Computed values

Task: estimate the PBE result for A15 Ta3Au in Pm-3n (remark: doubtful).
Answer: N(E) within ~0.4 eV of EF 1.112 states/eV per atom

Task: estimate the r2SCAN result for a neutral Nb_W center (next to 8 W) in intermetallic NbW3 in P4/mmm, #123 (32-atom cell).
Answer: N(E) within ~0.4 eV of EF 0.407 states/eV per atom

Task: estimate the revPBE result for nickel silicide (Ni7Si4) in P-6m2, #187 (remark: doubtful: the average over energy may be far from the value at the Fermi level itself, and can even change the other way).
Answer: N(E) within ~0.4 eV of EF 0.503 states/eV per atom

Task: estimate the PBEsol result for β1-Cu3Al in Fm-3m, #225.
Answer: N(E) within ~0.4 eV of EF 0.279 states/eV per atom

Q: What does PBE give for Fe substituting for Ni in TiNiCuZn in P4mm (25% Fe)?
A: The N(E) within ~0.4 eV of EF is 0.750 states/eV per atom.

Q: What does PBEsol give for manganese germanide (Mn3Ge) in Pm-3m, #221?
A: The N(E) within ~0.4 eV of EF is 1.089 states/eV per atom, the spin polarisation in the vicinity of the Fermi level is 47.56 % and the maximum spin magnetic moment on a single atom is 1.678 μ_B.
In the lab, Mn3Ge (P63/mmc) shows an ordered moment of 2.5 μB (for Mn, roughly, at 100 K, by neutron diffraction, on a powder).

Q: What does PBE give for a neutral Mo_Si center (site 2 of 3) in MoSi3C4 in P3m1, #156 (32-atom cell)?
A: The N(E) within ~0.4 eV of EF is 0.357 states/eV per atom.

Task: estimate the PBEsol result for platinum selenide (PtSe2) in Pa-3, #205.
Answer: N(E) within ~0.4 eV of EF 0.584 states/eV per atom

Q: What does r2SCAN give for CdSnPBi in R3m?
A: The N(E) within ~0.4 eV of EF is 0.056 states/eV per atom.

Task: estimate the PBEsol result for intermetallic RuPtAl2 in Fm-3m, #225.
Answer: N(E) within ~0.4 eV of EF 0.320 states/eV per atom

Task: estimate the LDA result for Se substituting for P (site 2 of 2) in TiP-type HfP in P63/mmc (1 in 16).
Answer: N(E) within ~0.4 eV of EF 0.312 states/eV per atom

Q: What does LDA give for a neutral Cr-on-Zr antisite in HfZrCrN3 in P3m1 (24-atom cell)?
A: The N(E) within ~0.4 eV of EF is 0.387 states/eV per atom, the spin polarisation in the vicinity of the Fermi level is 5.61 %, the total spin magnetic moment of the cell is 11.22 μ_B and the maximum spin magnetic moment on a single atom is 2.465 μ_B.